According to DFT (r2SCAN), CaZrCo2 (space group P4/mmm) has a mean atomic volume of 18.0 Å3/atom.
At the MEAM (force field) level, copper (Cu) (uniaxial strain ε = +1% along [001]) shows a mean atomic volume of 11.8 Å3/atom. In experiments on unstrained Cu (Fm-3m), the volume is 11.58 Å³/atom (diffraction).